Task: estimate the r2SCANh result for triclinic Al5Mg6CsTe14 (P1).
Answer: average volume per atom 34.2 A^3/atom

Task: estimate the r²SCAN result for Zr2SiSe (P63/mmc).
Answer: average volume per atom 20.3 A^3/atom

Task: estimate the r²SCAN result for tetragonal Ag2Mn (P4/nmm).
Answer: average volume per atom 16.6 A^3/atom

Q: What does r²SCAN give for orthorhombic InMg2SbSe2 (Imm2)?
A: The average volume per atom is 29.6 A^3/atom.

Q: What does r²SCAN give for rhombohedral Ti3B2N2 (R-3m)?
A: The average volume per atom is 9.1 A^3/atom.

Q: What does r2SCAN+rVV10 give for orthorhombic Bi2Y3Te (Immm)?
A: The average volume per atom is 30.5 A^3/atom.

Task: estimate the r2SCAN+rVV10 result for trigonal In2CaTe3 (P-3m1).
Answer: average volume per atom 30.6 A^3/atom

Q: What does r²SCAN give for tetragonal W5Nb4La4O27 (P4/mmm)?
A: The average volume per atom is 13.7 A^3/atom.

Task: estimate the GGA-PBEsol result for monoclinic Fr2SiO3 (C2/m).
Answer: average volume per atom 21.9 A^3/atom

Task: estimate the r²SCAN result for monoclinic aluminium titanate (C2/m).
Answer: average volume per atom 10.2 A^3/atom

Q: What does r²SCAN give for orthorhombic BiLuO4 (Cmmm)?
A: The average volume per atom is 13.9 A^3/atom.

Task: estimate the r²SCAN result for PaTcSn (P-62m).
Answer: average volume per atom 21.2 A^3/atom

Q: What does r2SCAN+rVV10 give for trigonal Bi2TlK (P-3m1)?
A: The average volume per atom is 37.6 A^3/atom.

Task: estimate the r2SCAN+rVV10 result for trigonal antimony(III) telluride (P-3m1).
Answer: average volume per atom 33.4 A^3/atom
Experimentally, Sb2Te3 (R-3m) has a volume of 31.24 Å³/atom (diffraction).

Task: estimate the r²SCAN result for L21 FeCo2Si.
Answer: average volume per atom 11.0 A^3/atom

Q: What does r2SCAN0 give for orthorhombic NbMg2O2F3 (Pmn21)?
A: The average volume per atom is 11.4 A^3/atom.